MnGaSn in I4mm (+1.5% biaxial strain in the (001) plane) was studied in r2SCAN, where its lattice constant a equals 3.575 Å, its lattice constant c equals 8.823 Å, its density equals 7.166 g/cm³, its mean distance to the nearest neighbour equals 2.852 Å, its shortest distance from Ga to its first shell of neighbours equals 2.848 Å and its longest distance from Ga to its first shell of neighbours equals 2.973 Å.

ThSi2-type YSi2 (+3% biaxial strain in the (110) plane) was studied in r2SCAN, where its lattice constant a equals 4.002 Å, its lattice constant c equals 14.99 Å, its density equals 4.018 g/cm³, its mean distance to the nearest neighbour equals 2.597 Å, its shortest distance from Y to its first shell of neighbours equals 3.022 Å and its longest distance from Y to its first shell of neighbours equals 3.219 Å. Measurements on unstrained YSi2 (alpha-ThSi2 type, I41/amd) find a = 4.04, c = 13.42 Å. Measurements on unstrained YSi2 (tetragonal, I41/amd) find a density of 4.39 g/cm³ (theoretical density).

zinc-blende ZnSe in F-43m was studied in PBEsol, where its lattice constant a equals 5.630 Å, its density equals 5.372 g/cm³, its mean distance to the nearest neighbour equals 2.438 Å and its mean distance from Zn to its 4 nearest neighbours equals 2.438 Å. In experiments on it, a = 5.66 Å (cF8) and the density is 5.266 g/cm³ (cubic, 300 K).

Within r2SCAN+D3(BJ), Sn2S3Te in P-3m1 is found to have a lattice constant a of 7.538 Å, a lattice constant c of 6.264 Å, a density of 4.969 g/cm³, a mean distance to the nearest neighbour of 2.644 Å, a shortest distance from S to its first shell of neighbours of 2.600 Å and a longest distance from S to its first shell of neighbours of 2.602 Å.

SiF4 in I-43m (at 4 GPa) was studied in HSE06+D3, where its lattice constant a equals 5.024 Å, its density equals 2.725 g/cm³, its mean distance to the nearest neighbour equals 1.560 Å, its shortest distance from Si to its first shell of neighbours equals 1.560 Å and its longest distance from Si to its first shell of neighbours equals 1.560 Å. Experimentally, SiF4 (I-43m) at ambient pressure has a density of 2.18 g/cm³. Experimentally, SiF4 (cubic, I-43m) at ambient pressure has a = 5.421 Å.

Within r2SCAN, ScZrCoZn in P4mm is found to have a lattice constant a of 3.248 Å, a lattice constant c of 6.573 Å, a density of 6.237 g/cm³, a mean distance to the nearest neighbour of 2.792 Å, a shortest distance from Zn to its first shell of neighbours of 2.865 Å and a longest distance from Zn to its first shell of neighbours of 3.314 Å.

CoNiGeSi3 in R3m was studied in r2SCAN, where its lattice constant a equals 3.813 Å, its lattice constant c equals 18.81 Å, its density equals 5.775 g/cm³, its mean distance to the nearest neighbour equals 2.303 Å, its shortest distance from Ni to its first shell of neighbours equals 2.341 Å and its longest distance from Ni to its first shell of neighbours equals 2.476 Å.

Within r2SCAN, GaAlPSb in Pmm2 (+2% biaxial strain in the (010) plane) is found to have a lattice constant a of 4.062 Å, a lattice constant b of 4.186 Å, a lattice constant c of 5.936 Å, a density of 4.103 g/cm³, a mean distance to the nearest neighbour of 2.487 Å and a shortest distance from Al to its first shell of neighbours of 2.428 Å.

CoSnF6 in R-3 was studied in r2SCAN (remark: doubtful: two programs disagree under PBEsol), where its lattice constant a equals 5.170 Å. In the lab, it shows a = 5.21 Å (powder, uncertain last digit).

BaSrPt2Ga2Sn4 in Amm2 was studied in r2SCAN, where its lattice constant a equals 6.733 Å, its lattice constant b equals 6.704 Å, its lattice constant c equals 10.95 Å, its density equals 8.261 g/cm³ and its mean distance to the nearest neighbour equals 2.754 Å.

NiAs-type NiTe in P6_3/mmc was studied in PBEsol (remark: doubtful), where its lattice constant a equals 3.971 Å. Measurements on it find a = 3.96, c = 5.35 Å (293 K).

InGa2Ge in R-3m was studied in r2SCAN (remark: doubtful: the k-mesh, or the interpolation on it, may be too coarse), where its lattice constant a equals 3.081 Å and its lattice constant c equals 30.03 Å.

Within r2SCAN, In2GaN3 in P-3m1 (-0.75% uniaxial strain along [0001]) is found to have a lattice constant a of 3.201 Å, a lattice constant c of 7.797 Å, a density of 8.195 g/cm³, a mean distance to the nearest neighbour of 2.237 Å, a shortest distance from N to its first shell of neighbours of 2.180 Å and a longest distance from N to its first shell of neighbours of 2.309 Å.

BaIrGeO6 in P312 was studied in r2SCAN (remark: not the ground state), where its lattice constant a equals 5.111 Å, its lattice constant c equals 5.805 Å, its density equals 6.300 g/cm³ and its mean distance to the nearest neighbour equals 1.993 Å.

tetrataenite (NiFe) (+1% biaxial strain in the (110) plane) was studied in r2SCAN, where its lattice constant a equals 2.510 Å, its lattice constant c equals 3.562 Å, its density equals 8.474 g/cm³, its mean distance to the nearest neighbour equals 2.499 Å, its shortest distance from Ni to its first shell of neighbours equals 2.499 Å and its longest distance from Ni to its first shell of neighbours equals 2.530 Å. Experimentally, unstrained NiFe (tetrataenite, P4/mmm) has a = 2.533, c = 3.582 Å (X-ray diffraction) and a density of 8.275 g/cm³ (calculated from cell).

Within PBEsol, BaSr in Pmmn is found to have a lattice constant a of 4.264 Å, a lattice constant b of 6.982 Å, a lattice constant c of 7.377 Å, a density of 3.402 g/cm³ and a mean distance to the nearest neighbour of 4.249 Å.

CsC2O2 in C2/m (+1.2% uniaxial strain along [010]) was studied in r2SCAN, where its lattice constant a equals 11.12 Å, its lattice constant b equals 7.102 Å, its lattice constant c equals 4.781 Å, its density equals 3.325 g/cm³, its mean distance to the nearest neighbour equals 1.612 Å and its shortest distance from Cs to its first shell of neighbours equals 3.056 Å. Measurements on CsC2O2 (C2/m) find a = 11.177, b = 7.045, c = 4.742 Å (295 K, X-ray powder diffraction, on the paper's own axes).

Within HSE06, Be2SnGeAs4 in I-4 is found to have a lattice constant a of 5.500 Å, a lattice constant c of 11.06 Å, a density of 5.052 g/cm³, a mean distance to the nearest neighbour of 2.324 Å, a shortest distance from Sn to its first shell of neighbours of 2.589 Å and a longest distance from Sn to its first shell of neighbours of 2.589 Å.

Sn3As2SeS5 in P1 (+1% biaxial strain in the (010) plane) was studied in PBEsol, where its lattice constant a equals 6.607 Å, its lattice constant b equals 6.736 Å, its lattice constant c equals 7.102 Å, its density equals 4.483 g/cm³, its mean distance to the nearest neighbour equals 2.457 Å and its shortest distance from As to its first shell of neighbours equals 2.274 Å.

Within r2SCAN, CuAlS2 in P6_3/mmc is found to have a lattice constant a of 3.538 Å, a lattice constant c of 13.66 Å, a density of 3.470 g/cm³, a mean distance to the nearest neighbour of 2.202 Å, a shortest distance from S to its first shell of neighbours of 2.132 Å and a longest distance from S to its first shell of neighbours of 2.132 Å. In the lab, CuAlS2 (chalcopyrite, I-42d) shows a density of 3.47 g/cm³.

Ni3Cu2Ga in P2/m was studied in r2SCAN, where its lattice constant a equals 3.678 Å, its lattice constant b equals 3.337 Å, its lattice constant c equals 5.761 Å, its density equals 9.240 g/cm³, its mean distance to the nearest neighbour equals 2.459 Å and its mean distance from Ni to its 12 nearest neighbours equals 2.513 Å.

thortveitite (Sc2Si2O7) in C2/m (+1.2% biaxial strain in the (001) plane) was studied in r2SCAN, where its lattice constant a equals 6.592 Å, its lattice constant b equals 8.601 Å, its lattice constant c equals 4.640 Å, its density equals 3.346 g/cm³, its mean distance to the nearest neighbour equals 1.713 Å and its shortest distance from O to its first shell of neighbours equals 1.615 Å. As measured, Sc2Si2O7 (C2/m) has a = 6.503, b = 8.498, c = 4.682 Å (structure refinement, on the paper's own axes). As measured, unstrained Sc2Si2O7 (thortveitite, C2/m) has a density of 3.3 g/cm³.

FrBe2BO3F2 in R32 (-1% biaxial strain in the (0001) plane) was studied in r2SCAN, where its lattice constant a equals 4.419 Å, its lattice constant c equals 22.28 Å, its density equals 4.466 g/cm³, its mean distance to the nearest neighbour equals 1.626 Å, its shortest distance from Fr to its first shell of neighbours equals 3.021 Å and its longest distance from Fr to its first shell of neighbours equals 3.021 Å.

Ba2AuP in Fm-3m was studied in r2SCAN, where its lattice constant a equals 7.877 Å, its density equals 6.831 g/cm³, its mean distance to the nearest neighbour equals 3.411 Å and its shortest distance from Au to another atom equals 3.411 Å.

Sn2PbSi in P-6m2 (-3% uniaxial strain along [0001]) was studied in r2SCAN, where its lattice constant a equals 4.513 Å, its lattice constant c equals 14.49 Å, its density equals 6.143 g/cm³, its mean distance to the nearest neighbour equals 2.671 Å, its shortest distance from Si to its first shell of neighbours equals 2.375 Å and its longest distance from Si to its first shell of neighbours equals 2.702 Å.

MgGeP2O8 in C2/m (-2% uniaxial strain along [001]) was studied in r2SCAN, where its lattice constant a equals 7.691 Å, its lattice constant b equals 5.153 Å, its lattice constant c equals 6.235 Å, its density equals 3.856 g/cm³, its mean distance to the nearest neighbour equals 1.592 Å and its shortest distance from Mg to its first shell of neighbours equals 1.978 Å.

Co2C in Pnnm (-1.5% biaxial strain in the (001) plane) was studied in r2SCAN, where its lattice constant a equals 4.255 Å, its lattice constant b equals 4.257 Å, its lattice constant c equals 2.890 Å, its density equals 8.238 g/cm³, its mean distance to the nearest neighbour equals 1.857 Å and its shortest distance from C to its first shell of neighbours equals 1.857 Å. As measured, Co2C (Pnnm) has a = 4.371, b = 4.447, c = 2.897 Å (diffraction, on the paper's own axes). As measured, unstrained Co2C (Pnnm) has a density of 7.76 g/cm³.

Within HSE06, Rb2CsKAg4Te4 in C2/m is found to have a lattice constant a of 22.66 Å, a lattice constant b of 4.827 Å, a lattice constant c of 8.374 Å, a density of 5.006 g/cm³, a mean distance to the nearest neighbour of 3.122 Å and a β of the conventional cell of 111.5 °.

Within r2SCAN, SrPtO3 in Cmcm is found to have a lattice constant a of 3.205 Å, a lattice constant b of 10.28 Å, a lattice constant c of 7.559 Å, a density of 8.818 g/cm³ and a mean distance to the nearest neighbour of 2.124 Å.

AgCuIn2Se2Te2 in C2 was studied in r2SCAN, where its lattice constant a equals 8.652 Å, its lattice constant b equals 12.28 Å, its lattice constant c equals 6.154 Å, its density equals 5.804 g/cm³, its mean distance to the nearest neighbour equals 2.558 Å and its β of the conventional cell equals 134.6 °.

Within HSE06+D3, SeO2 in Pmc2_1 (+3% uniaxial strain along [010]) is found to have a lattice constant a of 5.065 Å, a lattice constant b of 4.636 Å, a lattice constant c of 7.675 Å, a density of 4.090 g/cm³, a mean distance to the nearest neighbour of 1.675 Å and a shortest distance from O to its first shell of neighbours of 1.616 Å. As measured, unstrained SeO2 (downeyite, P42/mbc) has a density of 4.161 g/cm³ (X-ray).

Within HSE06, Y2Sc3In2N7 in R3m (-1.5% biaxial strain in the (0001) plane) is found to have a lattice constant a of 3.253 Å, a lattice constant c of 56.16 Å, a density of 6.199 g/cm³, a mean distance to the nearest neighbour of 2.290 Å, a shortest distance from Sc to its first shell of neighbours of 2.248 Å and a longest distance from Sc to its first shell of neighbours of 2.279 Å.